[PBE] Cd2Hg3Se2Te3 (space group Imm2), (100) slab, thickness t = 6.8 Å (remark: doubtful: it includes the strain energy of another functional's geometry): surface energy = 0.16 J/m²
[PBE] FeB-type TiB, (001) slab, thickness t = 6.8 Å: surface energy = 3.08 J/m²
[PW91] PtNiGe2 (space group Pmc21), (010) slab, thickness t = 6.0 Å (remark: doubtful: it includes the strain energy of another functional's geometry): surface energy = 1.69 J/m²
[r²SCAN+D3(BJ)] SnGeTe3Se, nanosheet: density of states within about 0.4 eV of the Fermi level = 0.426 states/eV per atom
[SevenNet-l3i5 (machine-learned potential)] Re2Al (space group I4/mmm), Ti substituting for Re, 1 in 18: substitution energy = -0.71 eV
[PBEsol] Nb6PbSi (space group Pm-3): elastic Debye temperature = 365.2 K
[r2SCAN] SnCSi6 (space group P-42m), antimony at the silicon position (next to 1 C), 1 out of 24: density of states within about 0.4 eV of the Fermi level = 0.157 states/eV per atom
[WC] HfCo4Al8 (space group C2/m), neutral Co vacancy, 26-atom cell: density of states within about 0.4 eV of the Fermi level = 0.573 states/eV per atom
[PBEsol] AuGa (space group Pnma), (010) slab, thickness t = 5.6 Å (remark: doubtful): density of states within about 0.2 eV of the Fermi level = 0.325 states/eV per atom
[MS2] rock-salt RbCl (space group Fm-3m), (001) surface, 6.7 Å film (remark: doubtful: it includes the strain energy of another functional's geometry): surface energy = 0.12 J/m²
[r2SCAN] InAlS3 (space group Cc): formation energy = -0.99 eV per atom
[AM05] Rb2N2O3Se2S (space group Pm) (remark: doubtful): electron effective mass = 1.29 electron masses
[HSE06@PBE] layered hexagonal AlN, (0001) slab, thickness t = 14.6 Å: electron affinity = 1.68 eV; vs experimental value: AlN (wurtzite, P63mc): electron affinity 1.9 eV (298 K)
[r2SCAN] LiH (space group Fm-3m), (001) surface, 4.0 Å film (remark: doubtful): shortest distance between two atoms = 1.946 Å
[PBE] ScInAl2O6 (space group R3), tungsten at the scandium position, 1 out of 4: lattice constant a = 5.169 Å, lattice constant c = 13.46 Å, mean distance from the doped site to its 6 nearest neighbours = 2.120 Å, change in volume per atom = 0.734 %
[HSE06@PBE] delafossite AgInO2 (space group R-3m), (11-20) surface, 9.9 Å film: computed smallest direct gap = 1.585 eV; vs experimental value: bulk AgInO2 (3-layer polytype, R-3m): smallest direct gap 3.0 eV (powder, diffuse reflectance)
[PBEsol] NiSi2 (space group Fm-3m), (110) slab, thickness t = 11.5 Å: density of states within about 0.2 eV of the Fermi level = 0.265 states/eV per atom
[PBEsol] ScBi2AlO6 (space group R3): computed widest gap near the Fermi level = 2.952 eV, computed gap between filled and empty levels = 2.952 eV
[PBEsol] InGaSbP (space group Cm): formation energy = -0.16 eV per atom
[rSCAN] HfTa2Ge2Si4, (001) surface slab, thickness ≈ 13 Å, indices referred to the ordered cell, Ga substituted for the outermost Si: density of states within about 0.2 eV of the Fermi level = 0.401 states/eV per atom
[PBE0@PBE] BaCaF4 (space group R-3m), (11-20) slab, thickness t = 8.3 Å: ionization energy = 8.66 eV
[RPBE] FePTe3 (space group C2/m), sheet, 2 layers (remark: doubtful): work function = 4.55 eV
[r2SCAN] Pb7S6Se (space group C2/m), (100) slab, thickness t = 8.6 Å: mean distance to the nearest neighbour = 2.726 Å, distance between the film's outermost nuclei = 6.889 Å, shortest distance between two atoms = 2.644 Å
[PBEsol+D3(BJ)] AlGa2B3N3As3 (space group P-62m): hole mass (harmonic mean over directions) = 0.190 m_e
[MACE-MPA-0 (machine-learned potential)] SnO2 (space group P42/nmc): volume = 11.8 Å³ per atom; vs experimental value: SnO2 (P42/mnm): volume 11.92 Å³/atom (diffraction)
[r²SCAN+D3(BJ)] TiSnS2Se2 (space group P3m1): lattice constant a = 3.623 Å, lattice constant c = 12.04 Å
[MACE-MPA-0 (machine-learned potential)] fluorite-type CoSi2 (space group Fm-3m), Zn substituting for Co, 1 in 8: substitution energy = 3.22 eV
[LDA] lautite (CuAsS), (010) slab, thickness t = 7.7 Å: work function = 5.13 eV
[PBE] CdCl2-type CoCl2, nanosheet, 4-layer stack: magnetic moment = 1.00 μB per atom
[r2SCAN] IrCu2Al3 (space group Cmmm), (010) surface, 6.3 Å film: density of states within about 0.2 eV of the Fermi level = 0.323 states/eV per atom
[LDA] KCoO2 (space group Cmme), neutral potassium vacancy, 32-atom host supercell, chemical potentials taken from the elemental phases: formation energy = 3.04 eV
[PBE] MnFeCo2 (space group Imm2), (010) slab, thickness t = 8.0 Å: work function = 4.45 eV